BeMg3O4 [I-42m]; DFT-PBEsol; ρ: 2.892 g/cc; average nearest-neighbor distance: 1.798 angstrom; length of lattice vector a: 4.413 angstrom; length of lattice vector c: 8.605 angstrom; mean bond length between the Mg site and its 4 nearest neighbours: 1.971 angstrom
Ru₃VZr₂Si₃ [Amm2], under +5.4% shear between [100] and [010]; DFT-PBE; computed energy band gap: 0.0 eV
TiNaNBr [R3m], -1% biaxial strain parallel to (112̄0); DFT-PBEsol; magnetic moment per atom: 0.2 μB per atom
GeSi₂O₆ [C2], uniaxial strain ε = +1.5% along [001]; HSE06@PBE; computed energy band gap: 6.5 eV
Cu₆TaTi [Pmm2], under +2.4% shear between [100] and [001]; DFT-r2SCAN; average nearest-neighbor distance: 2.525 angstrom; minimum first-shell distance around Ti: 2.565 angstrom; longest Ti–X distance (X = first-shell neighbor): 2.753 angstrom
B2NAs [P-6m2]; GFN1-xTB (tight binding) (remark: doubtful: it relaxed to a cell whose proportions differ from the given one's by over 8%); atomic volume: 12 Å³ per atom
brownmillerite Sr2In2O5 [Ima2]; DFT-r2SCAN; length of lattice vector a: 15.89 angstrom; b-axis lattice constant: 6.079 angstrom; length of lattice vector c: 5.846 angstrom; ρ: 5.702 g/cc; average nearest-neighbor distance: 2.169 angstrom; minimum first-shell distance around Sr: 2.487 angstrom; vs experimental value: a = 15.84, b = 6.049, c = 5.81 Å (diffraction, on the paper's own axes)
Fe₄Mn₁₃Er₂ [R3m]; DFT-PBE; atomic volume: 13 Å³ per atom
BiSbSeTe₂, 2D slab, in-plane uniaxial ε = +3.2%, ⊥ shortest lattice translation, other dimensions kept constant; HSE06@PBE (remark: doubtful); conduction band minimum below the vacuum level: 4.7 eV
ZnCdGaAl3O8 [R3m], +0.75% biaxial strain in the (0001) plane; DFT-PBEsol; ΔE vs. the undeformed cell: 1.220 meV/atom; average of the two in-plane principal stresses (tension taken as positive): 2.577 GPa
ordered Hf₀.₇₅Zr₀.₂₅O₂ [P4̄2m]; PET-MAD-S 1.6+D3(BJ) (machine-learned potential); lowest Γ-point phonon frequency excluding acoustic modes (imaginary reported as negative): 70.57 1/cm
ordered Sn₀.₅Si₀.₅O₂ [P2₁]; DFT-PBEsol; mh* (harmonic average over directions): 4.629 m0
NbScSr₂O₆ [Amm2], +1.5% biaxial strain parallel to (010); MACE-MPA-0 (machine-learned potential); atomic volume: 14 Å³ per atom
Be₂Li₂CTe [P4mm], at 5 GPa; PW91; D(E) averaged from about 0.2 eV below to about 0.2 eV above EF: 0.164 states/eV per atom
AlScY₂O₆ [P6̄m2], +1% biaxial strain parallel to (0001); DFT (LDA); atomic volume: 12 Å³ per atom
TiZr₂HfO₈ [Pm], under +3.6% shear between [010] and [100]; DFT-HSE06; computed lowest direct bandgap: 3.974 eV
Ir₃PtGeSi₃ [Pm], uniaxial strain ε = +1.6% along [010]; DFT-PBEsol; atomic volume: 15 Å³ per atom
Zn₅Hg₂CdSe₈ [Pm], at the lattice parameters of CdHg₂Zn₅S₈; DFT-PBE; mh* (harmonic average over directions): 0.266 m0
MoTaS₃Se [P3m1], uniaxial strain ε = +1% along [11̄00]; rev-vdW-DF2; atomic volume: 19 Å³ per atom
PbZnTe2 [R-3m]; PET-OMat-S (machine-learned potential); E_form: -0.3 eV per atom
TaZrGe₂Si₂ [C2]; optB88-vdW; E_form: -0.3 eV per atom
ordered TiGe₀.₅Si₁.₅ [C2], -3% biaxial strain parallel to (001); DFT-PBEsol; length of lattice vector a: 4.676 angstrom; b-axis lattice constant: 8.030 angstrom; length of lattice vector c: 4.918 angstrom; ρ: 5.163 g/cc; average nearest-neighbor distance: 2.542 angstrom; minimum first-shell distance around Ti: 2.549 angstrom
MnNa₂GeS₄ [I4̄2m]; DFT-PBEsol; maximum atom-resolved spin moment: 4.062 μ_B
AsSbSeTe₂, 2D slab; DFT-PBE; average nearest-neighbor distance: 2.902 angstrom; distance between the outermost atomic planes: 6.869 angstrom; length of lattice vector a: 4.099 angstrom; mean bond length between the As site and its 6 nearest neighbours: 2.863 angstrom
WMoSe4 [P-6m2], +1% biaxial strain in the (0001) plane; rev-vdW-DF2; atomic volume: 21 Å³ per atom
ordered BeSe₀.₇₅S₀.₂₅ [P4̄3m], -2% biaxial strain parallel to (111); GW (G₀W₀@PBE); computed energy band gap: 3.5 eV
LiCl [Pm3̄m]; HSE06@PBE; computed energy band gap: 5.7 eV; vs experimental value: LiCl (Fm-3m): band gap = 9.4 eV
Zn2SeTe [Pm], -0.75% biaxial strain in the (001) plane; PET-OMat-S+D3(BJ) (machine-learned potential); atomic volume: 25 Å³ per atom
PtPdSi [F-43m], +3% uniaxial strain along [001], other dimensions held; rev-vdW-DF2; D(E) averaged from about 0.2 eV below to about 0.2 eV above EF: 0.425 states/eV per atom; average Fermi velocity: 6.871 10⁵ m/s; ΔE vs. the undeformed cell: 5.021 meV/atom; uniaxial normal stress (compression negative): 4.032 GPa
GeSb2S4, sheet; DFT-PBE (remark: doubtful); ionization energy: 6.0 eV
ordered ZnS₀.₅Se₀.₅ [P3m1], +0.75% biaxial strain parallel to (0001); RPBE; ΔE vs. the undeformed cell: 0.881 meV/atom; average of the two in-plane principal stresses (tension taken as positive): 0.872 GPa
NiAs [Cmc21]; PET-OMat-S (machine-learned potential); relative energy vs. the P63/mmc polymorph: 0.00 meV/atom